triclinic Hf3Zr4N7 (space group P-1), O substitutional on N (O(N)) (next to 6 Zr), substituted fraction x = 1/14
functional: r2SCAN meta-GGA
density of states within about 0.4 eV of the Fermi level: 0.306 states/eV per atom

ScHO2 (space group Cmc21), sheet, 3 layers
functional: HSE06 hybrid DFT
calculated smallest direct gap: 5.459 eV

orthorhombic Cd2ZnS2Se (100) surface (space group Imm2), 6.1 Å thick film
functional: DFT (PBEsol)
calculated smallest direct gap: 1.808 eV

M'-lutetium orthotantalate
functional: r2SCAN meta-GGA
remark: doubtful: it includes the strain energy of another functional's geometry
formation energy: -3.55 eV/atom

monoclinic WMoSi4 (100) surface (space group C2/m), 15.6 Å thick film
functional: r2SCAN meta-GGA
surface energy: 2.57 J/m2

tetragonal ZrTiN2 (space group P4/mmm), neutral Ti-on-Zr antisite (Ti(Zr)), 32 atoms per supercell
functional: DFT (PBE)
density of states within about 0.4 eV of the Fermi level: 0.430 states/eV per atom

monoclinic SnGe4SiN8 (space group Pm), neutral H interstitial (H(i)), vs. pure elements, 28 atoms/cell
functional: DFT (PBEsol)
formation energy: 0.94 eV

molybdenum(IV) sulfide, W substitutional on Mo (W(Mo)) in a sheet, substituted fraction x = 1/12
functional: HSE06@PBE
ionization energy: 6.11 eV

rhombohedral Nb2Cd3Sb3P (space group R3m)
functional: r2SCAN meta-GGA
density of states within about 0.4 eV of the Fermi level: 0.627 states/eV per atom

rhombohedral antimony arsenide (space group R3m)
functional: HSE06 hybrid DFT
calculated band gap: 0.00 eV
observed: band gap 0 eV (metallic, no gap)

trigonal Sn2SeS3 (space group P-3m1), 2D sheet, 3-layer-thick film
functional: RPBE+D3
electron affinity: 5.08 eV

rhombohedral SnGe (0001) surface (space group R-3m), hydrogen-terminated film, 7.2 Å thick
functional: DFT (PBEsol)
remark: doubtful: it includes the strain energy of another functional's geometry
surface energy relative to the bulk and H2 molecules: 0.398 J/m²